Computed values

Formula, Symmetry, Case, measured, Functional, Remark, Volume [Å³ per atom]
SnSc, #63, -, -, r2SCAN meta-GGA, -, 23.7
ZnIrBa2O6, #225, at a pressure of 3 GPa, -, HSE06 hybrid DFT, not the ground state, 13.0
magnesium hafnate (MgHfO3), #161, -, -, PET-OMat-S (machine-learned potential), -, 11.6
Al2MnV, #216, -2% strain applied along the [110] axis, -, HSE06 hybrid DFT, -, 12.5
Ti2SSe2Te, #156, -, -, r2SCAN+rVV10, -, 22.7
TiRu2MoN4, P3m1, -, -, HSEsol, -, 9.7
beta-lead(II) oxide, -, biaxially strained by -0.5% in the (100) plane, unstrained PbO (Pbcm): volume = 19.08 Å³/atom (diffraction), rVV10, -, 19.9
Zn4SeTe3, P-4m2, -, -, Stillinger-Weber (force field), -, 26.9
SnCdS2, R-3m, -, -, HSE06 hybrid DFT, -, 22.5
Cd2AsI, #122, at a pressure of 1 GPa, -, HSE06 hybrid DFT, -, 33.4
zinc gallate (ZnGa2O4), #63, -, -, HISS, -, 9.3
Na2MgSnSe4, I-4, at 1 GPa, -, AM05, -, 28.0
Ni3FeZr8, #89, -, -, r2SCAN meta-GGA, -, 18.4
AlBAs2, #160, at a pressure of 5 GPa, -, r2SCAN meta-GGA, -, 17.3
Cd2Mg2STe3, #8, biaxially strained by -3.6% in the (001) plane, -, PET-MAD-S 1.6 (machine-learned potential), -, 30.5
ZnBeGe2N4, #82, at a pressure of 3 GPa, -, r2SCAN+D3(BJ)+SOC, -, 10.0
Au2Pd3Sr, #65, -, -, OFR2, -, 19.2
AuRbS, #187, -, AuRbS (Cmcm): volume = 29.63 Å³/atom (diffraction), MS2, -, 26.8
SnPb3O6, #148, at a pressure of 6 GPa, -, DFT (PBEsol), -, 13.7
Rh2CuNi3, Cmmm, -, -, r2SCAN+rVV10, -, 11.9
Mg2Si, P4/nmm, -, Mg2Si (Fm-3m): volume = 21.22 Å³/atom (diffraction), LAK, -, 19.6
SmOBr, P4/nmm, -, volume = 20.50 Å³/atom (diffraction), GAM, -, 23.8
lithium oxide (Li2O), #62, +0.8% strain applied along the [100] axis, unstrained Li2O (Fm-3m): volume = 8.26 Å³/atom (diffraction), DFT (PBEsol), -, 7.7
Ti2CN4, #164, -, -, PET-OMAD-S (machine-learned potential), -, 10.3